According to GGA-PBEsol, monoclinic Au4Ag (C2/m, No. 12) has a density of states within about 0.2 eV of the Fermi level of 0.276 states/eV per atom.
At the PBE+D3(BJ) level, hexagonal CdGeAs4P2 (P-6m2, No. 187) (under 3 GPa) shows a density of states within about 0.2 eV of the Fermi level of 0.314 states/eV per atom.
At the GGA-PBEsol level, Sc3BPb (Pm-3m) shows a density of states within about 0.2 eV of the Fermi level of 0.278 states/eV per atom.
According to GGA-PBEsol, tetragonal RuNiSi2 (P4/mmm, No. 123) has a density of states within about 0.2 eV of the Fermi level of 0.340 states/eV per atom, a mean Fermi velocity of 4.782 10⁵ m/s, a shear modulus (Hill average) of 81.20 GPa, a Young's modulus (Hill average) of 218.8 GPa, an elastic constant C11 of 352.5 GPa and an elastic constant C12 of 176.5 GPa.
According to vdW-DF, hexagonal InB3N4 (P-6m2, No. 187) has a density of states within about 0.2 eV of the Fermi level of 0.079 states/eV per atom.
At the rev-vdW-DF2 level, NbMoO5 (Amm2) shows a density of states within about 0.2 eV of the Fermi level of 0.305 states/eV per atom, a spin polarisation near the Fermi level of -0.18 % and a largest spin moment on one atom of 0.423 μB.
According to r²SCAN, Cr (Im-3m) (at 3 GPa) has a density of states within about 0.2 eV of the Fermi level of 0.604 states/eV per atom, a mean Fermi velocity of 5.738 10⁵ m/s, a Drude plasma energy (mean over directions) of 7.332 eV and a resistivity times mean free path, ρλ (mean over directions) of 5.957 10⁻¹⁶ Ω m².
As measured, unstrained LaCrGe3 (hexagonal BaNiO3-type, P63/mmc) has an ordered moment of 1.25 μB (for Cr). According to revPBE, LaCrGe3 (P63/mmc) (-3% biaxial strain in the (0001) plane) has a density of states within about 0.2 eV of the Fermi level of 0.372 states/eV per atom, a spin polarisation near the Fermi level of -62.00 % and a largest spin moment on one atom of 1.342 μB.